Mn₃Ni₃Ge₂ (space group R3̄m) by SevenNet-l3i5 (machine-learned potential) => enthalpy of formation -0.17 eV per atom
hexagonal close-packed Pd, +6.75% shear strain between [1-100] and [0001] by MEAM (force field) => lowest ω_opt(Γ) (< 0 if imaginary) 85.32 cm⁻¹
Y₂ScGaN₄ (space group P2/m) by PET-MAD-S 1.6 (machine-learned potential) => lowest ω_opt(Γ) (< 0 if imaginary) -88.58 cm⁻¹
B2 ZrRu, at 4 GPa by DFT (PBE) (remark: doubtful) => average Fermi velocity 6.573 10⁵ m/s
Sr₂HfTiO₆ (space group P4/mmm) by DFT (PBEsol) => enthalpy of formation -3.36 eV per atom
Li₂ScTa (space group Pmm2), +1.5% uniaxial strain along [100] by DFT-LDA => average volume per atom 17.9 Å³ per atom
WS₂ (space group P6₃/mmc), +4.5% biaxial strain in the (0001) plane by PBE+D3(BJ) => average volume per atom 18.8 Å³ per atom [experiment: unstrained WS2 (P63/mmc): volume = 17.68 Å³/atom (diffraction)]
chalcopyrite CuInSe₂, +0.5% biaxial strain in the (110) plane by DFT (PBE) => lattice strain Δd/d0 of the (110) planes -0.415 %
YLuAl₂O₆ (space group P3̄m1), +1.6% biaxial strain in the (0001) plane by DFT-LDA => harmonic average of the effective mass of holes over crystal directions 1.139 mₑ
SiSe₂ (space group Ibam), +1.5% biaxial strain in the (100) plane by PBE+D3 => average volume per atom 29.1 Å³ per atom [experiment: unstrained SiSe2 (Ibam): volume = 28.25 Å³/atom (diffraction)]
Pb2SnTiO6 (space group P4mm) by SevenNet-l3i5 (machine-learned potential) => single-crystal elastic constant C11 170.2 GPa, single-crystal elastic constant C12 86.88 GPa, single-crystal elastic constant C13 48.93 GPa, single-crystal elastic constant C33 49.01 GPa, single-crystal elastic constant C44 -10.09 GPa
AgSnN (space group P6₃mc) by DFT (PBEsol) (remark: without LO-TO splitting) => maximum zone-center phonon frequency (no LO-TO splitting) 457 cm⁻¹
SnCO₄ (space group C2/m) by PW91 => electron band mass 0.51 mₑ
Heusler MnNi2Sn (space group Fm-3m), +2% uniaxial strain along [110], other dimensions held by DFT (PBEsol) => nearest-neighbor distance averaged over all atoms 2.578 Å, d_min(Mn–first shell) 2.574 Å, distance from Mn to its farthest first-shell neighbor 2.624 Å
Ga5As4Sb (space group R3m), -3% biaxial strain in the (10-10) plane by GFN1-xTB (tight binding) => total energy per atom referenced to zero strain 15.31 meV atom⁻¹, average in-plane normal stress (+ tensile, − compressive) -3.371 GPa
Si-II, +2% biaxial strain in the (001) plane by LAK => N(E) within ~0.2 eV of EF 0.332 states/eV per atom, average Fermi velocity 13.13 10⁵ m/s, total energy per atom referenced to zero strain 9.404 meV atom⁻¹, average in-plane normal stress (+ tensile, − compressive) 4.656 GPa